First-principles data

CaMoB<sub>4</sub> in P6/mmm by DFT-PBEsol (remark: doubtful: two programs disagree under PBEsol) -> ρ(300 K) 13.9 uOhm cm
Ti4MgC2P in P-6m2 by DFT-r2SCAN -> ρ(300 K) 30.8 uOhm cm
BaAgGaSn<sub>2</sub> in I4mm by DFT-PBEsol -> ρ(300 K) 19.4 uOhm cm
TiRuRhIn in F-43m by DFT-PBEsol (remark: doubtful) -> ρ(300 K) 18.0 uOhm cm
NbTiC<sub>2</sub> in Pmmn, keeping the ZrTiC<sub>2</sub> lattice by DFT-r2SCAN -> ρ(300 K) 36.9 uOhm cm
TaNbW6 in P4/mmm by DFT-PBEsol -> ρ(300 K) 4.9 uOhm cm
Ti<sub>2</sub>AlN MAX phase, sheared by +1.12% between the [0001] and [11-20] axes by DFT-r2SCAN -> ρ(300 K) 18.5 uOhm cm [experiment: unstrained Ti2AlN (P63/mmc): resistivity = 39 μΩ cm (295 K)]
rutile RuO<sub>2</sub>, sheared by +1.12% between the [100] and [001] axes by DFT-PBEsol -> ρ(300 K) 39.2 uOhm cm [experiment: unstrained RuO2 (rutile, P42/mnm): resistivity = 35.2 μΩ cm (300 K)]
IrCu<sub>3</sub> in Pm-3m by DFT-r2SCAN -> ρ(300 K) 10.6 uOhm cm
TaNbMo6 in Amm2 by DFT-PBEsol -> ρ(300 K) 4.8 uOhm cm
Hf<sub>2</sub>TaCN<sub>2</sub> in I4/mmm by DFT-PBEsol -> ρ(300 K) 15.1 uOhm cm
MgSc<sub>4</sub>Zr in P4/mmm by DFT-PBEsol -> ρ(300 K) 65.9 uOhm cm